Calculated properties

Q: What does PET-OMat-S (machine-learned potential) give for Ga2CS [P3m1]?
A: The lowest optical phonon frequency at Γ (imaginary shown as negative) is 98.71 cm⁻¹.

Q: What does DFT (PBEsol) give for B2PN [P-4m2] (-2.4% biaxial strain in the (001) plane)?
A: The lowest optical phonon frequency at Γ (imaginary shown as negative) is 402.5 cm⁻¹.

Task: estimate the DFT-LDA result for FeSe2 [P-3m1] (remark: not the ground state).
Answer: mean density of states in a window of roughly ±0.2 eV centred on E_F 1.049 states/eV per atom, Fermi-surface average of v_F 2.042 10⁵ m/s, spin polarisation in the vicinity of the Fermi level -58.04 % and highest spin magnetic moment among all atomic sites 1.314 μ_B

Task: estimate the SevenNet-0 (machine-learned potential) result for Pb2HfZrO6 [Fm-3m].
Answer: atomic volume 14.6 Å³ per atom

Task: estimate the DFT (PBE) result for paraelectric hexagonal YMnO3.
Answer: lattice parameter a 3.603 angstrom, c-axis length 11.34 angstrom, volumetric mass density 4.998 g/cc, average nearest-neighbor distance 2.004 angstrom, minimum first-shell distance around Mn 1.884 angstrom and maximum first-shell bond length around manganese 2.080 angstrom
In the lab, YMnO3 (hexagonal, P63cm) shows a density of 5.14 g/cm³ (single crystal).

Q: What does DFT (PBEsol) give for YScAl2N4 [Cm] (remark: doubtful: it includes the strain energy of another functional's geometry)?
A: The E_f is -1.47 eV atom⁻¹.

Q: What does DFT (PBEsol) give for MoVB2 [I41md] (remark: doubtful: it includes the strain energy of another functional's geometry)?
A: The E_f is -0.78 eV atom⁻¹.

Q: What does PET-OMAD-S (machine-learned potential) give for Li3As [Pm-3m]?
A: The atomic volume is 14.7 Å³ per atom.
In the lab, Li3As (P63/mmc) shows a volume of 16.27 Å³/atom (diffraction).